At the PBE force theorem level, LiFeAs (Pnma) (transition: Néel) shows a force-theorem Weiss temperature of -529 K.
At the DFT (r2SCAN) level, Mn₆Fe₃Se₁₀ (P2) (remark: the magnetic order is undecided) shows a net spin moment of 0.0 μ_B/atom.
At the DFT (r2SCAN) level, Li₅DyS₄ (R-3m) (remark: 4f levels left out) shows a computed min. direct gap of 3.81 eV.
At the hybrid DFT (HSE06) level, KCd₂Zn₂Sb₃ (P6₃/mmc) shows a computed electronic band gap of 0.4 eV.
According to hybrid DFT (HSE06), LuAsO₃ (P2₁/m) has a computed electronic band gap of 3.7 eV.
According to rev-vdW-DF2, BiI3-type DyI₃ has a density of 5.42 g cm⁻³ and a formation energy with respect to competing phases of -195 meV atom⁻¹.
According to DFT (r2SCAN), Sc₃NiSi₅ (Cmmm) has a net spin moment of 0.0 μ_B/atom.
At the DFT (r2SCAN) level, CaAl₂O₄ (Cmcm) shows an E_f of -3.2 eV per atom. Measurements on CaAl2O4 (P21/c) find a formation enthalpy of -2320 kJ/mol (298 K, thermochemical tables).
At the DFT (r2SCAN) level, Cs₃Li₂F₅ (I2₁3) shows a computed electronic band gap of 6.6 eV.
According to DFT (r2SCAN), quaternary Heusler MnCoNiSn has a max. atomic moment of 3.79 μ_B, a volume magnetization μ0M of 1.26 T, an absolute DOS spin polarization at EF of 40 % and an energetic preference for ferromagnetism over the lowest-lying alternative ordering of 103 meV per magnetic atom. As measured, it has a saturation moment per atom of 1.2 μB (5 K, magnetisation isotherm to 50 kOe).
According to r²SCAN+rVV10, Sn₂(BF₄)F₃ (Ima2) has a computed min. direct gap of 4.63 eV.
According to PBE+U, MnF₃ (C2/m) has a density of 3.53 g cm⁻³. As measured, MnF3 (triclinic, distorted rhombohedral, P-1) has a density of 3.66 g/cm³ (powder, X-ray diffraction).